DFT results

formula; symmetry; system; functional; result; experiment
Os2W2Ti2Si3; Ima2; -; GGA-PBE; volume per atom 14.6 Å³ per atom; -
Li2GeF6; P-31m; -; HSE; calculated minimum direct band gap 9.05 eV; -
Ca3Li3AsP2; P-62m; -; r²SCAN; "ρ 2.59 g/cc; signed distance to the hull of all other phases (positive above) 4 meV per atom; atomization energy per atom 3.50 eV atom⁻¹"; -
minium (Pb3O4); -; -; r²SCAN; magnetic moment per atom 0.00 Bohr magnetons per atom; -
Na4P2S6; C2/m; -; r²SCANh; E_form -1.02 eV atom⁻¹; -
NaAgC2O6; I4/mmm; -; HSE; calculated band-gap energy 2.14 eV; -
AuRbF4; I4/mcm; -; r²SCAN; volume per atom 19.0 Å³ per atom; volume = 18.86 Å³/atom (diffraction)
CoRbO2; I-42d; transition: Néel; r²SCAN+rVV10 fit to orders, Monte Carlo; Néel temperature from energy mapping 747 K; -